Simulation summary

* rhombohedral Al4PAs2Sb (R3m, no. 160): DFT (PBEsol) m_h* (harmonic average over directions) 0.261 m0, G_H 37.04 GPa, Young's modulus (Voigt–Reuss–Hill average) 94.24 GPa, second-order elastic constant C11 124.7 GPa, second-order elastic constant C12 43.33 GPa
* tetragonal K5Fe2VO6 (I-42d, no. 122): r2SCAN meta-GGA largest on-site spin moment 3.460 μ_B
* Co4HfZrSi4 (C2/m), +1% biaxial strain in the (010) plane: WC electronic density of states near the Fermi level (within about 0.2 eV) 0.529 states/eV per atom
* GaSe, sheet: DFT (PBE) computed electronic band gap 1.82 eV
* rhombohedral C (R-3m, no. 166), +0.5% uniaxial strain along [1-100]: vdW-DF2 strain energy 0.690 meV per atom, uniaxial normal stress (compression negative) 4.726 GPa
* GaAlN2 (P3m1), +2% biaxial strain in the (0001) plane: PBEsol+D3(BJ) computed electronic band gap 2.44 eV
* h-BN (P63/mmc, no. 194), started as P63/mmc: GFN1-xTB (tight binding) cell volume per atom 9.2 Å³ per atom; vs lab value: volume = 9.04 Å³/atom (diffraction)
* triclinic Mg4Hf2SiGeN8 (P1, no. 1): SevenNet-l3i5 (machine-learned potential) lowest zone-center optical phonon frequency (negative if imaginary) 100.6 cm^-1